Calculated properties

According to r²SCAN, LaTa₃O₉ (P2₁/m, #11) has a ΔE_f of -3.31 eV per atom.
At the derived from a search for surface states (r2SCAN) level, InAlP2 (Pmn21) (remark: may differ on a face or cut of like energy) shows a fraction of the bulk semilocal band gap retained at the surface of 83 %.
According to r²SCAN, the Zr₂W₃Re (331) surface (P4₃32, #212) has a surface energy of 3.25 J/m².
According to r2SCAN+rVV10, the OsSiTe (010) surface (Pmn2₁, #31) has an ionization potential (IP) of 5.20 eV.
At the r²SCAN level, LaBiMnO₆ (P3̄1c, #163) shows a ΔE_f of -2.12 eV per atom.
At the r2SCAN+U+rVV10 level, Co₄(HPO₂Cl)(H₂PO₂)₃Cl₄·4H₂O (P1, #1) shows a G of 9 GPa and an elastic modulus of 22 GPa.
According to BEEF-vdW, Ca₃Pd₁₂Ag (Im3̄m, #229) has a mean atomic volume of 17.7 Å3/atom.
According to r²SCAN, the KBa₂CuB₁₂Se₂ (100) surface (C222₁, #20) has a surface energy of 0.42 J/m².
At the r²SCAN level, Ir₄Cu₄Be₈H (Pmm2, #25) (non-spin-polarized) shows a ΔE_f of -0.36 eV per atom.
According to r2SCAN+rVV10, the MgZn₃S₄ (210) surface (P4̄3m, #215) has a surface energy of 0.89 J/m².
At the r²SCAN level, Co₄Pt₂₃ (P3̄1m, #162) shows a G of 78 GPa and an elastic modulus of 213 GPa.
According to r²SCAN, a neutral O vacancy in α-Cs2MoO4 (Pnma) (O-rich) has an E_f of 4.92 eV.
According to HSE06, CuCdAlTe₃ (Cm, #8) has a computed band gap E_g of 1.52 eV.
According to r2SCAN+U+rVV10, Cs2Sc2Ti3O10 (C2/c) has a G of 47 GPa and an elastic modulus of 118 GPa.
At the r²SCAN level, Ba4Pt6O19 (I23) shows an incompressibility of 107 GPa.
At the r2SCAN+rVV10 level, AlTi₄Ge₂AsO₁₆ (Pmma, #51) shows a mean atomic volume of 9.7 Å3/atom.
At the PBEsol level, the Ca₂Rh₆B (211) surface (Fm3̄m, #225) shows a work function Φ of 3.89 eV.
At the r²SCAN level, K₃Fe₂Co₁₀As₃₆ (P1̄, #2) shows an incompressibility of 119 GPa.
According to r²SCAN, Zr₂ZnGa₅ (I4̄m2, #119) has a mean atomic volume of 17.0 Å3/atom.
According to r²SCAN, BaCaSmAgO₅ (Pmc2₁, #26) (remark: 4f moments left out) has a net magnetization of 0.00 μ_B/atom.
According to r²SCAN, Sc₂W₃C₅ (R3̄m, #166) has a mean atomic volume of 11.0 Å3/atom.
According to r²SCAN, the LaNi₂SbP (100) surface (P4/nmm, #129) (non-spin-polarized) has a work function Φ of 3.90 eV.
At the r2SCAN+U level, the (110) surface of Ti2TcO6 (P42/mnm) (on: cation) shows an E_ads (CO, metal/metalloid ion site) of -1.34 eV.
At the r2SCAN+U level, the (311) face of galaxite (manganese aluminum oxide) (remark: may be polar) shows a surface energy of 1.78 J/m².
According to HSE06, KNbTe₂ (P6̄m2, #187) has a computed band gap E_g of 1.05 eV.
At the r²SCAN level, the (111) surface of CuAlO2 (P41212) (remark: perhaps lowered by a distortion) shows a surface energy of 1.24 J/m².
According to r²SCAN, GaAsSe (R3̄m, #166) has a G of 15 GPa and an elastic modulus of 36 GPa.
According to G₀W₀@r2SCAN, before the exciton, Rb₂Pb₂Ti₂O₇ (P3̄m1, #164) has a computed E_g (G0W0, no excitonic correction) of 5.05 eV.
According to r²SCAN, the NaSr₅Zn₆O₁₂ (101) surface (P2₁, #4) has a surface energy of 0.85 J/m².
According to r2SCAN+rVV10, K₆Ba₆In₅AlP₁₂ (P2₁2₁2, #18) has a ΔE_f of -0.82 eV per atom.
At the r2SCAN+rVV10 level, antifluorite diberyllium carbide shows a mean atomic volume of 6.7 Å3/atom. Experimentally, it has a volume of 6.77 Å³/atom (diffraction).
At the r²SCAN level, Mo₃N₃H (P321, #150) shows a G of 87 GPa and an elastic modulus of 236 GPa.